Computed values

Crystal & Space group & Case & Method & Remark & Ionization energy [eV] & measured \\
\hline
SiGe5P6 & - & sheet & PBEsol & doubtful: the result may have an error that comes from the set-up or the analysis & 5.70 & - \\
WSSe & - & Cr substitutional on W (CrW) in a sheet, with 14.3% chromium & HSEsol & doubtful & 5.59 & - \\
(010) monoclinic SnSiGe surface & #8 & 8.4 Å thick hydrogen-passivated film & PBEsol & - & 4.64 & - \\
(112̄0) trigonal Al₂GaSb₃ surface & #156 & 4.4-Å-thick slab & PBE0@PBE & - & 5.71 & - \\
alpha-NaS & P-62m & (10-10) surface, 17.7 Å film & LDA & - & 3.95 & - \\
(110) CdTe surface & - & 6.9-Å-thick slab & PBEsol & - & 5.24 & ionisation energy = 5.8 eV ((110) face) \\
rhombohedral BiSbSe₂Te & #160 & 2D sheet, 2 layers thick & optB88-vdW & - & 5.52 & - \\
(112̄0) trigonal In₃PAsSb surface & #156 & 6.5-Å-thick slab & PBE & - & 4.80 & - \\